Computed values

Crystal & Symmetry & Case & Theory & Remark & Result & lab value \\
\hline
Ag2YInTe4 & I-4 & - & LDA & - & a 6.383 Å; length of lattice vector c 13.07 Å; mass per unit volume 5.800 g/cm3; average nearest-neighbour interatomic distance 2.756 Å & - \\
RuIr₄Co₃ & P2, No. 3 & - & PET-OMat-S (machine-learned potential) & without LO-TO splitting & highest Γ-point phonon frequency 227 cm^-1 & - \\
MnFe₂CoNi₈ & C2/m, No. 12 & ε_[100] = +2%, uniaxial & RPBE & - & density of electronic states g(E) within roughly 0.4 eV on either side of the Fermi level 0.825 states/eV per atom; spin polarization P close to the Fermi level -44.19 %; largest local spin magnetic moment μ_spin 3.176 μ_B & - \\
Fe₃Si & Pm3̄m, No. 221 & - & PBE & - & density of electronic states g(E) within roughly 0.2 eV on either side of the Fermi level 0.745 states/eV per atom; Fermi velocity averaged over the Fermi surface 2.349 10⁵ m/s; spin polarization P close to the Fermi level -63.57 %; largest local spin magnetic moment μ_spin 2.125 μ_B & Fe3Si (DO3, Fm-3m): ordered moment 2.2 μB (for Fe, B site) \\
GeO2 & Pa-3 & - & PBEsol & - & polycrystalline longitudinal sound velocity 8.336 km/s; transverse sound velocity vt of the polycrystalline aggregate 4.808 km/s; ΘD (elastic) 772.1 K & GeO2 (amorphous): transverse speed of sound 2.21 km/s (290 K); GeO2 (rutile, P42/mnm): longitudinal speed of sound 8.56 km/s (298 K), Debye temperature 773.3 K (293 K, from elastic constants, Hill average of single-crystal elastic constants, ultrasonic pulse) \\
rock-salt ZrN & - & ε_[001] = +3%, uniaxial & PBEsol & - & mass per unit volume 7.262 g/cm3; average nearest-neighbour interatomic distance 2.266 Å; shortest Zr–X distance (X in the first shell) 2.266 Å; distance from zirconium to the furthest atom in its first coordination sphere 2.344 Å; mean strain normal to the load axis -0.451 % & unstrained ZrN (NaCl type, Fm-3m): density 7.349 g/cm³ (X-ray density) \\
ZnSiAs2 & I-42d & on the lattice of CdSiAs2 & HSE06@PBE & - & calculated smallest valence-to-conduction band gap at the same k-point 0.999 eV & unstrained ZnSiAs2 (chalcopyrite, I-42d): smallest direct gap 2.12 eV (300 K, A transition, pseudodirect material) \\
HfWB & P3m1, No. 156 & in the HfWC lattice & PET-OMat-S (machine-learned potential) & - & C44 83.10 GPa; Poisson's ratio (Voigt–Reuss–Hill average) 0.335; polycrystalline longitudinal sound velocity 4.894 km/s; transverse sound velocity vt of the polycrystalline aggregate 2.438 km/s; ΘD (elastic) 336.7 K & - \\
TaSe2 & - & sheet, on the lattice of TaS2 & PET-OMat-S (machine-learned potential) & without LO-TO splitting & highest Γ-point phonon frequency 270 cm^-1 & - \\
ScPtSb & F4̄3m, No. 216 & in the ScNiSb lattice & PBE & - & average nearest-neighbour interatomic distance 2.650 Å; average nearest-neighbor distance at the 8-coordinate Pt site 2.650 Å & - \\
In₆Ga₂Se₅S₃ & P3m1, No. 156 & - & HSE06@PBE & - & calculated smallest valence-to-conduction band gap at the same k-point 1.095 eV & - \\
Ga₅PAs₄ & I4̄, No. 82 & - & WC & - & calculated smallest valence-to-conduction band gap at the same k-point 0.584 eV & Ga5PAs4 (alloy, F-43m): band gap 1.62 eV (300 K) \\